Computed values

[r²SCAN+rVV10] NiW2 (Fm-3m): ΔHf = 0.87 eV/atom
[DFT (PBE)] InGaAlAs3 (Cm) (remark: doubtful: the gap is so narrow that the bands may be inverted): hole conductivity effective mass (directional harmonic mean) = 0.066 m0
[HSE06@PBE] Cd2SSe (P-4m2): calculated E_gap = 1.52 eV
[DFT (PBE)] RuAsP (Pmn21), -2.25% uniaxial strain along [001]: lowest optical phonon frequency at Γ (imaginary shown as negative) = 129.5 1/cm
[DFT (PBEsol)] InGaS2, sheet, -1.5% biaxial strain in its plane (remark: doubtful): electron affinity (EA) = 4.35 eV
[DFT (PBEsol)] Sb10Te3 (R-3m), +3% biaxial strain in the (0001) plane, other dimensions held: average nearest-neighbor distance = 3.011 Å, shortest center-to-vertex distance in the Te coordination polyhedron = 3.050 Å, longest Te–neighbour distance in the first coordination sphere = 3.497 Å
[DFT (PBE)] Na2TaNbO6 (Amm2): ΔHf = -2.57 eV/atom
[rev-vdW-DF2] LuSBr (Pmmn): density = 5.776 g/cm3, average nearest-neighbor distance = 2.683 Å, length of lattice vector a = 3.923 Å, lattice constant b = 5.257 Å, c = 7.999 Å, ⟨d⟩ from the Lu site to its 6 NNs = 2.691 Å; vs experiment: density 5.67 g/cm³ (FeOCl type, X-ray density)
[DFT (PBEsol)] NaYIr5Ag5 (Cmm2), pressure: 6 GPa: average volume per atom = 17.5 Å³/atom
[GW (G0W0@PBE)] AlIn3As4 (P-43m): calculated smallest direct gap = 0.764 eV
[SevenNet-l3i5 (machine-learned potential)] CPb9 (I-4) (remark: doubtful: it relaxed to a cell whose proportions differ from the given one's by over 8%; without LO-TO splitting): highest-frequency Γ mode without LO–TO splitting = 400 1/cm
[DFT (PBEsol)] wurtzite ZnSe (P63mc), -0.75% biaxial strain in the (0001) plane: strain energy per atom = 1.196 meV atom⁻¹, average in-plane stress (tensile positive) = -1.023 GPa
[r²SCAN+D3(BJ)] Mo2SSe3 (P-3m1), biaxially strained by +1.5% in the (0001) plane: length of lattice vector a = 3.314 Å, c = 25.53 Å, density = 6.302 g/cm3, average nearest-neighbor distance = 2.497 Å, shortest center-to-vertex distance in the Mo coordination polyhedron = 2.429 Å, longest Mo–neighbour distance in the first coordination sphere = 2.536 Å
[DFT (PBEsol)] CaZn3O4 (Cm): ΔHf = -1.80 eV/atom
[DFT (PBE)] cubic perovskite CaSnO3 (Pm-3m): bulk modulus K = 150 GPa; vs experiment: CaSnO3 (Pnma): bulk modulus 167.2 GPa (powder, ultrasonic interferometry)
[DFT-LDA] BaHgO2 (R-3m): CBM effective mass = 0.54 m0